DFT results

compound & symmetry & case & functional & remark & result & measured \\
\hline
Ga7AlSb8 & No. 216 & - & r2SCAN+rVV10 & - & magnetic moment per atom 0.0 μB per atom & - \\
Ba7Ca16CuBr48 & No. 8 & - & r2SCAN0 & - & E_f -2.4 eV atom⁻¹ & - \\
K4Sn3GeO6 & No. 146 & - & r2SCAN+rVV10 & - & calculated Eg 1.2 eV & - \\
V2RuPd & No. 129 & (001) surface & DFT-r2SCAN & on (001), O next to Pd, H to Pd and V & final-state energy for H2O dissociation onto adjacent sites (r2SCAN) 0.20 eV & - \\
HfTi4C4As & No. 187 & - & DFT-r2SCAN & - & magnetic moment per atom 0.0 μB per atom & - \\
Mo4PdAuN2 & No. 10 & - & DFT-r2SCAN & - & decomposition energy (negative if stable) 46 meV atom⁻¹; density of states at the Fermi level 0.49 per eV per atom & - \\
Co2NiGe3 & No. 12 & (100) surface & DFT-r2SCAN & - & hydrogen adsorption energy calculated with the r²SCAN functional -0.78 eV; chlorine adsorption energy calculated with the r²SCAN functional -1.25 eV; hydrogen adsorption energy minus chlorine adsorption energy with the r2SCAN meta-GGA functional 0.47 eV & - \\
Hf2TiO6 & Pbca & (010) surface & DFT-r2SCAN & - & specific surface energy 1.6 J m⁻² & - \\
YCuAs2 & No. 129 & (103) surface & r2SCAN+rVV10 & - & specific surface energy 1.2 J m⁻² & - \\
NaLi3CaGd4Mg3Si4O16F8 & No. 5 & - & r2SCAN+U, at the ground state's structure & - & estimated depth of the Ce³⁺ 5d level below the conduction band edge 0.72 eV & - \\
Li2(NH3)2AsH & P1 & - & G0W0 with spin-orbit coupling & - & calculated Eg 3.9 eV & - \\
LiCa2Mg2AlN4 & No. 14 & - & r2SCAN+U ΔSCF, scaled to measurement & - & estimated lowest 4f→5d absorption energy of Ce³⁺ 1.83 eV & - \\
RbLiBa2Th4CO3F12 & No. 65 & (001) surface & band alignment in G0W0 (on r2SCAN's bands) & - & ionisation potential of the most stable crystal face from one-shot GW 1.86 eV; depth of the G0W0 quasiparticle conduction band edge below the vacuum level -2.79 eV & - \\
VO2 & No. 61 & - & DFT-r2SCAN & - & B0 211 GPa & VO2 (monoclinic M1, P21/c): bulk modulus = 213 GPa (300 K, high-pressure powder XRD) \\
Mn8Sn5 & No. 62 & - & DFT-r2SCAN & the magnetic order is undecided & maximum local magnetic moment 3.98 μ_B; magnetisation μ0M 0.01 T; magnitude of the spin polarisation of the Fermi-level density of states 18 %; energy gain of the FM state over the most stable alternative spin configuration -7 meV per magnetic atom & - \\
WSi2N4 & No. 194 & H_i defect & r2SCAN+rVV10, against HSE06's band edges & relaxed again to a c axis 7% shorter than its try's & H⁺ interstitial formation energy at the valence band edge 0.79 eV & - \\